Calculated properties

According to DFT (r2SCAN), C₆Si₂VW₃ (space group P3m1) (external pressure of 10 GPa) has a density of states within about 0.4 eV of the Fermi level of 0.450 states/eV per atom.
According to r2SCAN+D3(BJ), Li₆S₂Se (space group I4/mmm) (remark: doubtful: it includes the strain energy of another functional's geometry) has an energy of formation of -1.5 eV per atom.
According to hybrid DFT (HSE06), CrTa₅ (space group P4/mmm) has a calculated band gap of 0.0 eV.
According to r2SCAN+D3(BJ)-ATM, Cu₂GaInSe₄ (space group I4̄) (uniaxial [110] strain of -1%) has a calculated smallest direct gap of 0.363 eV.
According to hybrid DFT (HSE06), AlLaSn (space group P6₃/mmc) (remark: doubtful) has a density of states within about 0.2 eV of the Fermi level of 0.141 states/eV per atom.
According to DFT (r2SCAN), MgZn3Se2STe (space group Cm) has a mean electron mass of 0.17 electron masses.
At the hybrid DFT (HSE06) level, CaF₆NaY (space group P3) shows a mean electron mass of 0.58 electron masses.
At the DFT (r2SCAN) level, Mo (space group P6/mmm) (remark: without LO-TO splitting) shows a top optical phonon of 190 cm⁻¹.
At the DFT-PBEsol level, TlInCl3 (space group R3) (+0.75% biaxial strain in the (0001) plane) shows a lowest optical phonon at the zone centre (negative if imaginary) of 31.42 cm⁻¹, a mean electronic relative permittivity of 4.267 and a long-wavelength refractive index (mean over directions) of 2.066.
At the DFT (LDA) level, BiSeO (space group I4/mmm) shows an elastic constant C44 of 4.14 GPa and a Poisson's ratio (Hill average) of 0.393.
At the PET-OMat-S (machine-learned potential) level, Pb2CdSnSe4 (space group R-3m) shows a shear modulus (Hill average) of 18.49 GPa, a Young's modulus (Hill average) of 49.23 GPa, an elastic constant C11 of 68.55 GPa, an elastic constant C12 of 36.98 GPa, an elastic constant C13 of 39.18 GPa and an elastic constant C33 of 71.28 GPa.
At the DFT-PBEsol level, Na₂S₂Se₂SiZn (space group Fmm2) (under biaxial strain of -1.2% in the (010) plane) shows a calculated band gap of 1.0 eV.
At the DFT-PBEsol level, CHf₅Zr (space group Cm) shows a longitudinal speed of sound in a polycrystal of 4.207 km/s, a transverse speed of sound in a polycrystal of 2.371 km/s and an elastic Debye temperature of 290.8 K.
At the BLYP level, Pd₃PtW₂ (space group Pmm2) shows a density of states within about 0.2 eV of the Fermi level of 0.635 states/eV per atom.
According to DD-PBE0, theta-Al2O3 (space group C2/m) (+0.8% uniaxial strain along [100]) has a calculated band gap of 8.0 eV. In the lab, unstrained Al2O3 (θ, C2/m) shows a band gap of 7.4 eV.
According to hybrid DFT (HSE06), Ca₂GaPd₃ (space group R3̄m) has an elastic constant C33 of 170.1 GPa, an elastic constant C44 of 22.16 GPa, a Poisson's ratio (Hill average) of 0.322, a longitudinal speed of sound in a polycrystal of 4.437 km/s, a transverse speed of sound in a polycrystal of 2.276 km/s and an elastic Debye temperature of 284.2 K.
According to hybrid DFT (HSE06), GeHf₂O₈Si (space group C2/m) has a calculated band gap of 3.3 eV.
According to DFT-PBEsol, AgRbSe (space group P6₃/mmc) has an elastic constant C44 of 13.70 GPa, a Poisson's ratio (Hill average) of 0.270, a longitudinal speed of sound in a polycrystal of 3.248 km/s, a transverse speed of sound in a polycrystal of 1.824 km/s and an elastic Debye temperature of 197.3 K.
According to PET-OMAD-S (machine-learned potential), IrSnTe₄ (space group C2/m) (remark: without LO-TO splitting) has a top optical phonon of 164 cm⁻¹.
At the DFT (r2SCAN) level, CuPt-ordered InAlP2 (space group R3m) (remark: without LO-TO splitting) shows a top optical phonon of 424 cm⁻¹.
At the DFT-PBEsol level, AlV (space group Cm) shows a volume of 14 Å³ per atom.
At the AM05 level, Al₅CoLa (space group P4/mmm) shows a density of states within about 0.2 eV of the Fermi level of 0.282 states/eV per atom.
According to HSEsol, B2 CoZr (space group Pm-3m) (remark: not the ground state) has a volume of 16 Å³ per atom. Experiment gives it a volume of 16.29 Å³/atom (diffraction).
At the PET-OMAD-S (machine-learned potential) level, LuMg₂Zn₄ (space group I4/mmm) shows an elastic constant C11 of 128.8 GPa, an elastic constant C12 of 43.66 GPa, an elastic constant C13 of 33.99 GPa, an elastic constant C33 of 93.07 GPa and an elastic constant C44 of -11.36 GPa.
At the DFT (r2SCAN) level, AgAsCl₆Fr₂ (space group Fm3̄m) (under biaxial strain of +1.2% in the (001) plane) shows a volume of 29 Å³ per atom.
At the rSCAN level, Cr2Mn3Al (space group P4/mmm) (at 10 GPa) shows a volume of 11 Å³ per atom.
At the SOGGA level, V5Si (space group Cmmm) shows a calculated band gap of 0.0 eV.
According to DFT-PBEsol, Ba₂BiRb₂Sb (space group P4̄m2) (remark: doubtful) has a hole mass (harmonic mean over directions) of 1.445 m_e.
At the hybrid DFT (HSE06) level, MoWGe4 (space group Cmmm) (at 9 GPa) shows a volume of 14 Å³ per atom.
According to DFT-PBEsol, Co₂Fe₆NiPd₃ (space group C2/m) has a bulk modulus of 208 GPa.
At the DFT (r2SCAN) level, Br₂K₃N₄Na (space group Cm) shows a density of states within about 0.2 eV of the Fermi level of 0.549 states/eV per atom.
At the hybrid DFT (HSE06) level, AgPd₅Si (space group P4/mmm) shows a calculated band gap of 0.0 eV.